DFT results

A (011) slab of Ba$_4$Ag$_2$O in P2$_1$/m was studied in the study of adsorption in HSE06 (starting from r2SCAN's structures), where its adsorption energy of H by HSE06 equals -0.52 eV, its adsorption energy of CO by HSE06 equals -0.58 eV and its adsorption energy of H less that of CO by HSE06 equals 0.06 eV.
Within r2SCAN meta-GGA, the (201) surface of Co2NiPt3 in P21/m is found to have a surface energy of 1.78 J/m2.
MgCd$_2$GeTe$_4$ in I-4 was studied in r2SCAN meta-GGA, where its net magnetic moment equals 0.00 μB/atom.
lithium aluminum disulfide in P-4m2 (face: (0 0 1)) was studied in r2SCAN+rVV10, where its mean surface energy of the equilibrium shape equals 0.78 J/m², its share of the equilibrium shape on its main form of face equals 52 %, its flatness of the equilibrium shape equals 1.2, its elongation of the equilibrium shape equals 1, its sphericity of the equilibrium shape equals 0.93 and its formation energy of a 5 nm particle equals -1.325 eV per atom.
Within r2SCAN meta-GGA, HgCdIn4Se8 in F-43m (temperature: 300, doping: 20) is found to have a ratio of the best axis's peak power factor with electrons at 300 K to the worst axis's at that doping of 1.0, a complexity factor with 10²⁰ holes per cm³ at 300 K of 7.0 and a ratio of the best axis's peak power factor with holes at 300 K to the worst axis's at that doping of 1.0.
Within HSE06 hybrid DFT, Na$_3$SbTe$_3$ in P2$_1$3 is found to have a theoretical band gap of 2.08 eV.
Within r2SCAN+rVV10, LuBiS3 in C2/m is found to have a density of 6.32 g/cm³ and a cohesive energy of 4.60 eV/atom.
Hf$_5$In$_3$ in P6$_3$/mcm was studied in r2SCAN meta-GGA, where its density equals 11.62 g/cm³, its energy above competing phases equals 35 meV/atom, its cohesive energy equals 5.07 eV/atom and its states at Fermi level equals 0.87 per eV per atom.
Within r2SCAN meta-GGA, the (0001) surface of LuGa3 in P63/mmc is found to have a surface energy of 1.14 J/m2.
YMg$_3$N$_3$ in P6$_3$/mmc was studied in HSE06 hybrid DFT, where its theoretical least direct gap equals 3.29 eV and its theoretical band gap with spin-orbit coupling equals 3.04 eV.
Within HSE06+D3, Mg3CdTe4 in P-43m is found to have a theoretical least direct gap of 2.90 eV, a theoretical band gap with spin-orbit coupling of 2.61 eV, a density of 4.46 g/cm³ and an energy above competing phases of 53 meV/atom. In experiments on Mg3CdTe4 (alloy, F-43m), the band gap is 2.8 eV (film).
rhombohedral RbK₃AcBi₃S₈ in R32 was studied in r2SCAN+rVV10, where its binding energy of a hydrogen-like donor equals 7.2 meV, its orbital radius of a hydrogen-like donor equals 26.1 Å and its static permittivity that screens a point charge equals 42.4.